Computed values

trigonal ordered HfSe1.5S0.5 (space group P-3m1) | r²SCAN+rVV10 | density 7.05 g/cm³ | energy above competing phases 3 meV/atom | cohesive energy 5.70 eV/atom
monoclinic Y2O3 (space group C2/m) | DFT (PBE) | volume 14.0 Å³/atom; vs experimental value: Y2O3 (Ia-3): volume 14.81 Å³/atom (diffraction)
cubic RuCu2H6 (space group Fm-3m) | r2SCAN meta-GGA | energy of formation 0.36 eV/atom
orthorhombic Sc3ZrAl2Si4 (space group Amm2) | DFT (PBE) | volume 17.4 Å³/atom
orthorhombic NaFeF4 (space group Fdd2) | a study of an altermagnet's splitting in HSE06 (with r²SCAN's k-mesh correction) | mean altermagnetic splitting in HSE06 0.060 eV
tetragonal YFe8Co4 (space group I4/mmm) | r2SCAN meta-GGA | volume 12.9 Å³/atom
orthorhombic SrZrTeSe2 (space group Pnma) | r²SCAN+D3 | energy of formation -1.73 eV/atom
C15 ScAl2 (space group Fd-3m) | DFT (PBE) | net moment 0.00 μB/atom
orthorhombic Cs4Mn3Br12 (space group Cmmm) | r²SCAN+U | largest atomic moment 4.32 μB | magnetisation 0.00 T | lead of parallel spins over the best other order -3 meV per magnetic atom
chalcopyrite AgInS2 (space group I-42d) | an optimally tuned hybrid (PBE-based, with a spin-orbit correction) | theoretical excess of the least direct gap over the band gap, by the optimally tuned hybrid 0.00 eV
orthorhombic LiCr2O4 (space group Pmc21) | r²SCAN+U | lead of parallel spins over the best other order 26 meV per magnetic atom
Al4TeS5 (space group Imm2) | HSEsol | energy of formation -1.09 eV/atom
Li5MnN4 (space group P-42m) | HSE06 hybrid DFT | theoretical least direct gap 1.15 eV
orthorhombic LiAgMg2F6 (space group Immm) | r2SCAN meta-GGA | energy of formation -3.13 eV/atom
LiFeS2 (space group Cm) | r2SCAN meta-GGA | energy of formation -0.83 eV/atom
monoclinic CsAgSiCl6 (space group P21), anion: Cl | r²SCAN+rVV10 | energy of hydrolysis to HCl -0.67 eV per H₂O